Simulation summary

compound	space group	system	measured	theory	remark	result
rhombohedral Li2 Na1 Rh3 Se6	R-3	-	-	r²SCAN	-	electron effective mass 0.32 mₑ
kyanite (Al₂SiO₅)	-	ε_[100] = -1.6%, uniaxial	-	rigid-ion Morse (force field)	-	E(ε) − E(0) 2.329 meV/atom; uniaxial normal stress (compression negative) -5.213 GPa
monoclinic Cl2 H4 Mn1 O2	C2/m	ε_[001] = +1.5%, uniaxial	unstrained Cl2 H4 Mn1 O2 (C2/m): volume 13.22 Å³/atom (diffraction)	r²SCAN	not the ground state	mean atomic volume 12.9 Å³/atom
Sc5CuSe6S2	R3m	+1% biaxial strain in the (0001) plane	-	N12-SX	-	calculated E_gap 1.86 eV